formula	symmetry	case	theory	remark	formation energy [eV per atom]	experimental value
CrWN2	P63/mmc	-	MACE-MPA-0 (machine-learned potential)	-	-0.4	-
cesium dichloroiodide (CsICl2)	R-3m, No. 166	-	LDA	-	-1.5	formation enthalpy -511 kJ/mol, or -1.324 eV/atom (powder, reaction calorimetry with aqueous silver nitrate)
As2 Ni2 Sr1	P4/nmm, No. 129	-	PBE	doubtful: it includes the strain energy of another functional's geometry	-0.6	-
AlTaO4	P1	-	SevenNet-l3i5 (machine-learned potential)	-	-2.8	-
Al4 Mg1 O8 Sn1	C2/m, No. 12	-	PBE	doubtful: it includes the strain energy of another functional's geometry	-2.4	-
Cd1 Mg1 Te2	I-42d, No. 122	-	r²SCAN+rVV10	doubtful: it includes the strain energy of another functional's geometry	-0.8	-
A15 Nb3Rh	-	-	TPSS	doubtful: it includes the strain energy of another functional's geometry	-0.3	-
Co2 Fe1 Ni1	C2/m, No. 12	-	PBEsol	doubtful: it includes the strain energy of another functional's geometry	0.0	-
Hf1 Mg2 O6 Zr1	P4/mmm, No. 123	-	PBE	-	-2.6	-
orthorhombic indium monosulfide	Pnnm, No. 58	relaxed from the Pnnm structure	r2SCAN	doubtful: it relaxed to a cell whose proportions differ from the given one's by over 8%	-0.7	formation enthalpy -138.1 kJ/mol (298.15 K)
Hg1 Se1 Te7 Zn7	Pm, No. 6	-	PBEsol	doubtful: it includes the strain energy of another functional's geometry	-0.4	-
beta-silicon nitride	-	-	SevenNet-0 (machine-learned potential)	-	-1.2	formation enthalpy -828 kJ/mol, or -1.226 eV/atom (powder, 298.15 K, fluorine combustion calorimetry)